* delafossite copper gallium oxide in R-3m, #166: rVV10 (remark: without LO-TO splitting) top optical phonon 673 cm-1; vs measured: highest zone-centre phonon 729 cm⁻¹ (rhombohedral delafossite, Raman spectroscopy)
* calcite-type magnesium carbonate: B3LYP (remark: of the electrons alone, at long wavelengths) refractive index 1.61, birefringence 0.173; vs measured: refractive index 1.65 (magnesite, at 589 nm, mean of the principal indices), size of the birefringence 0.202 (magnesite, single crystal, at 589 nm)
* orthorhombic barium manganese fluoride in Cmc21, #36: vdW-DF3-opt2 (remark: in its own antiferromagnetic order) net moment 0.00 μB/atom
* fcc palladium: AM05 isotropic shear modulus 53.4 GPa, isotropic Young's modulus 147 GPa, isotropic Poisson's ratio 0.379, elastic constant C11 246 GPa, elastic constant C12 182 GPa, elastic constant C13 182 GPa; vs measured: shear modulus 44 GPa (fcc), Young's modulus 124 GPa (in tension), Poisson's ratio 0.39 (polycrystal, 295 K), C11 226.2 GPa (280 K), C12 177.1 GPa (single crystal, 293 K, ultrasonic)
* LiCrGe2O6 in P21/c: rVV10 spin moment of Cr 2.29 μB; vs measured: ordered moment 2.33 μB (monoclinic pyroxene, low-temperature, powder, for Cr, neutron diffraction)
* hexagonal Ti5Ge3 in P63/mcm, #193: revTPSS lattice constant a 7.509 Å, lattice constant c 5.154 Å; vs measured: a = 7.563, c = 5.228 Å (D8_8)
* KLuW2O8 in C2/c: DFT-LDA (remark: the highest polar mode's) TO phonon at Γ 924 cm⁻¹
* rhombohedral CsYTe3O8 in R-3, #148: HSE06, corrected for spin-orbit coupling theoretical band gap 4.66 eV